Calculated properties

With HSE, we obtain for EuB2O3F2 in P21 an E_g^HSE06 of 4.75 eV.
With r²SCAN, we obtain for BiHgS2Br in C2/m a formation energy per atom of -0.44 eV/atom.
Calculations on RbMn4SbP2 in P4mm with r²SCAN+rVV10 yield a magnetization M of 0.00 Bohr magnetons per atom.
With r²SCAN, we obtain for BaZnGe in P-6m2 a magnetization M of 0.00 Bohr magnetons per atom.
Calculations on RbLi2NiF6 in P-1 with r²SCAN+U yield an average volume per atom of 12.8 Å³ per atom.
With r²SCAN+rVV10, we obtain for zircon-type scandium arsenate a mass density of 4.45 g/cc, an energy above the lowest-energy combination of other phases of -113 meV per atom and a cohesive energy E_c of 5.64 eV/atom.
With GGA-PBE, we obtain for Rh3Sb4 in C2/m an average volume per atom of 21.0 Å³ per atom.
With HSE, we obtain for Cs2GeI6 in Fm-3m a magnetization M of 0.00 Bohr magnetons per atom.
Calculations on titanium(III) oxide (Ti2O3) in C2/c (u: 5.9, j: 0.59, bands: r2scan, kelvin: 600) with r²SCAN+DMFT on the frontier bands at 600 K with U = 5.9 eV and J = 0.59 eV, paramagnetic yield a paramagnetic gap from DMFT on the frontier bands of 0.0 eV, a long-time local moment m_z (frontier-band DMFT, PM phase) of 0.3 μB and an instantaneous local magnetic moment along one axis from DMFT on the frontier bands of 1 μB. Experimentally, Ti2O3 (corundum, R-3c) has a band gap of 0.1 eV (approximate, low-temperature insulating phase).
With AFQMC on cohesion (against r²SCAN), we obtain for LiSiBO4 in I-4 an auxiliary-field quantum Monte Carlo correction to the cohesive energy of 0.01 eV/atom.
Calculations on TiWBr6 in P42/m with r²SCAN+U yield a mass density of 4.37 g/cc and an energy above the lowest-energy combination of other phases of 35 meV per atom.
Calculations on defect chalcopyrite cadmium thioaluminate with r²SCANh yield an average volume per atom of 22.8 Å³ per atom. Experiment gives CdAl2S4 (I-4) a volume of 22.82 Å³/atom (diffraction).